Simulation summary

Formula  Symmetry  Method  K0 [GPa]  measured
Zn₃Cd₂Ca  No. 65  r²SCAN  62  -
SnMn₃Ge₂  No. 191  r²SCAN  70  -
Ba₁₂Br₅F₁₉  No. 189  r²SCAN  54  -
Ag3Cl2F2  P-1  r²SCAN  40  -
Zr₉Sc₄S₂₄  No. 164  r2SCAN+rVV10  53  -
Sc₇PtPdBi₇Sr₁₆O₄₈  No. 1  r²SCAN  143  -
Zr₂HfLi₆N₆  No. 162  r²SCAN  144  -
Fe₂BaSe₃  No. 6  r2SCAN+rVV10  38  Fe2BaSe3 (Pnma): bulk modulus 33 GPa (powder, synchrotron X-ray diffraction in a diamond anvil cell with helium)